Crystal  Space group  Case  Functional  Remark  Result  experimental value
hexagonal Ca₂Cu₂AsSb  P6̄m2  -  DFT-LDA  -  energy of formation -0.76 eV/atom  -
tetragonal TiPt₆Pd  P4/mmm  -  DFT (PBEsol)  -  energy of formation -0.50 eV/atom  -
trigonal CsScCdF₆  P312  -  optB88-vdW  -  lowest optical phonon at the zone centre (negative if imaginary) 48.82 cm⁻¹  -
MgGa2Se3Te  P1  -  DFT-LDA  -  energy of formation -0.68 eV/atom  -
MgCdSn2As4  I-4  -  r2SCAN+rVV10  doubtful: it includes the strain energy of another functional's geometry  energy of formation -0.29 eV/atom  -
tetragonal Ba₂Sr₂P₂O  I4/mmm  under biaxial strain of -1% in the (001) plane  GW (G₀W₀@r2SCAN)  -  calculated band gap 1.46 eV  -
hexagonal FrYO₂  P6₃/mmc  -  r2SCAN+D3(BJ)-ATM  without LO-TO splitting  top optical phonon 491 cm-1  -
trigonal Pb₃Ge₂Sn  P3m1  -  r2SCAN+SOC  doubtful: it relaxed to a cell whose proportions differ from the given one's by over 8%  energy of formation 0.20 eV/atom  -
tetragonal Ti₃W₂V  P4/mmm  -  DFT (PBEsol)  not the ground state; doubtful  density of states within about 0.2 eV of the Fermi level 1.838 states/eV per atom; shear modulus (Hill average) 37.09 GPa; Young's modulus (Hill average) 104.2 GPa; elastic constant C11 231.4 GPa; elastic constant C12 159.9 GPa; elastic constant C13 156.6 GPa  -
tetragonal Ba₂HfO₄  I4/mmm  -  GLLB-SC  -  calculated band gap 6.36 eV  -
rock-salt CaTe  Fm3̄m  under biaxial strain of +1.5% in the (110) plane  PBEsol on HSE06 bands + spin-orbit coupling  -  electron mobility at 300 K (mean over directions) 74.44 cm²/(V s); electron mobility at 300 K (in the strained plane, on average) 74.13 cm²/(V s); electron mobility at 300 K (normal to the strained plane) 75.06 cm²/(V s); hole mobility at 300 K (mean over directions) 68.28 cm²/(V s); hole mobility at 300 K (in the strained plane, on average) 56.87 cm²/(V s); hole mobility at 300 K (normal to the strained plane) 91.10 cm²/(V s)  -
trigonal PtZn₂  P3̄m1  -  DFT (PBEsol)  without LO-TO splitting  top optical phonon 208 cm-1  -
A15 V₃Co  -  -  DFT (PBEsol)  -  density of states within about 0.2 eV of the Fermi level 0.783 states/eV per atom  -
HfGeP  P4/nmm  -  vdW-DF-cx  doubtful: it includes the strain energy of another functional's geometry  energy of formation -0.79 eV/atom  -
ScMoCr4  F-43m  -  HSE06 hybrid DFT  -  density of states within about 0.2 eV of the Fermi level 0.424 states/eV per atom  -
LaScCu2  P4/mmm  -  DFT (PBEsol)  -  volume 19.4 Å³/atom  -
rhombohedral CaCN₂  R3̄m  -  DFT-LDA  -  volume 13.7 Å³/atom  volume 14.54 Å³/atom (diffraction)
LuMgPO  R-3m  -  HSE12  -  calculated smallest direct gap 2.992 eV  -
Pb3SnS4  C2/m  -1.5% biaxial strain in the (001) plane  r2SCAN meta-GGA  -  energy relative to the unstrained cell 4.191 meV/atom; mean in-plane stress, positive in tension -1.720 GPa  -
TiSnS2Se2  P1  -  rVV10  doubtful: it relaxed to a cell whose proportions differ from the given one's by over 8%  volume 23.9 Å³/atom  -
tetragonal BaLa₃Zn₂  P4mm  -  HISS  doubtful  density of states within about 0.2 eV of the Fermi level 0.616 states/eV per atom  -
tetragonal ordered W₀.₅Mo₀.₅Pd₂  P4/mmm  -  PBEsol+DMFT  -  calculated band gap 0.00 eV  -
Ag2BiGaO4  P-3m1  -  DFT-LDA  -  hole mass (harmonic mean over directions) 1.698 m_e  -
cubic Ni₇Cu  Fm3̄m  lattice parameters set to Pd₇Cu values  DFT-LDA  doubtful  density of states within about 0.2 eV of the Fermi level 2.051 states/eV per atom  -